Computed values

When orthorhombic CoNiRbF₆ (No. 74) is calculated with r2SCAN+U, the energy of formation is -2.45 eV/atom.
When triclinic Fe₄Ba₄O₁₁ (No. 1) is calculated with r2SCAN+U, the energy of formation is -2.27 eV/atom.
We ran r2SCAN+rVV10 on BiSiTe3 (P-31m) and found that its energy of formation is -0.22 eV/atom.
When hexagonal AlPd₂Y (No. 194) is calculated with DFT (r2SCAN), the energy of formation is -0.96 eV/atom.
When pilsenite (Bi₄Te₃) (No. 166) is calculated with optB88-vdW, the energy of formation is -0.17 eV/atom.
When perovskite gadolinium nickelate (No. 62) is calculated with DFT (r2SCAN), the energy of formation is -2.46 eV/atom.
When orthorhombic NbLi₂O₃ (No. 71) is calculated with DFT (r2SCAN), the energy of formation is -2.54 eV/atom.
When triclinic sodium orthotitanate (No. 2) is calculated with DFT (r2SCAN), the energy of formation is -2.34 eV/atom.
We ran DFT (r2SCAN) on SrPd2As2 (I4/mmm) and found that its energy of formation is -0.84 eV/atom.
We ran r2SCAN+rVV10 on ZrNI (R-3m) and found that its energy of formation is -1.65 eV/atom.
When LaCuSi (P63/mmc) is calculated with DFT (r2SCAN), the energy of formation is -0.67 eV/atom.
When tetragonal Ni₁₂Fe₃Nb (No. 123) is calculated with DFT (r2SCAN), the energy of formation is -0.14 eV/atom.
We ran DFT (r2SCAN) on murashkoite (iron monophosphide) and found that its energy of formation is -0.45 eV/atom. Experimentally, it has a formation enthalpy of -28 kcal/mol (298 K).
When tetragonal GaIr₂SrSi (No. 107) is calculated with DFT (r2SCAN), the energy of formation is -0.83 eV/atom.
We ran hybrid DFT (HSE06) on monoclinic W₂BaO₆ (No. 12) and found that its energy of formation is -2.37 eV/atom.
We ran r2SCAN+U on triclinic MnP₄O₁₁ (No. 2) and found that its energy of formation is -2.35 eV/atom.
When orthorhombic BaB₂Se₆ (No. 64) is calculated with HSE06+D3, the energy of formation is -0.70 eV/atom.
When ZrCuSn (Pnma) is calculated with DFT (r2SCAN), the energy of formation is -0.43 eV/atom.
When rhombohedral Sr₂TlSbO₆ (No. 148) is calculated with DFT (r2SCAN), the energy of formation is -2.12 eV/atom.
When trigonal Al₂Mg₂Te₂S₃ (No. 164) is calculated with DFT (r2SCAN), the energy of formation is -1.16 eV/atom.
When ZrTi2Ni (Cmcm) is calculated with DFT (r2SCAN), the energy of formation is -0.22 eV/atom.
We ran DFT (r2SCAN) on famatinite Cu3SbS4 (I-42m) and found that its energy of formation is -0.32 eV/atom. As measured, Cu3SbS4 (I-42m) has a formation enthalpy of -248 kJ/mol (powder, 298 K, EMF).
We ran DFT (r2SCAN) on Th5SiSe4 (Immm) and found that its energy of formation is -1.58 eV/atom.
We ran DFT (r2SCAN) on XA-type CoFe₂Si and found that its energy of formation is -0.32 eV/atom.
When tetragonal Bi₂Ba₅O₂ (No. 123) is calculated with r2SCAN+rVV10, the energy of formation is -1.93 eV/atom.
We ran DFT (r2SCAN) on monoclinic lithium nickel oxide (No. 12) and found that its energy of formation is -1.54 eV/atom. As measured, LiNiO2 (R-3m) has a formation enthalpy of -593.2 kJ/mol (powder, 298 K, high-temperature oxide melt drop solution calorimetry).
We ran hybrid DFT (HSE06) on orthorhombic AlMgLa₃CaO₈ (No. 38) and found that its energy of formation is -3.28 eV/atom.
We ran DFT (r2SCAN) on orthorhombic Ga₆Cr₂Hf₃ (No. 59) and found that its energy of formation is -0.42 eV/atom.
We ran r2SCAN+rVV10 on rhombohedral thallium bismuth selenide (No. 166) and found that its energy of formation is -0.51 eV/atom.
When cubic InTiNi₂ (No. 225) is calculated with DFT (r2SCAN), the energy of formation is -0.37 eV/atom. Experimentally, InTiNi2 (Fm-3m) has a formation enthalpy of -114 kJ/mol (by high-temperature direct reaction calorimetry).
When monoclinic Sr₃LaC₂N₄F₅ (No. 8) is calculated with hybrid DFT (HSE06), the energy of formation is -2.44 eV/atom.
We ran DFT (r2SCAN) on tetragonal Al₂GaMn (No. 139) and found that its energy of formation is -0.18 eV/atom.